First-principles data

Compound, Space group, System, observed, Functional, V/N [A^3/atom]
white tin (Sn), -, +0.5% uniaxial strain along [001], "unstrained Sn (I41/amd): volume 27.06 Å³/atom (298 K, diffraction)", PET-MAD-S 1.6 (machine-learned potential), 27.6
KHS, "P21/m, no. 11", -, -, GGA-PBEsol, 22.3
Zn2Pt3CdMg2, "Immm, no. 71", -, -, HSE, 15.7
Zr2Si, I4/mcm, -, volume 19.29 Å³/atom (diffraction), HISS, 19.2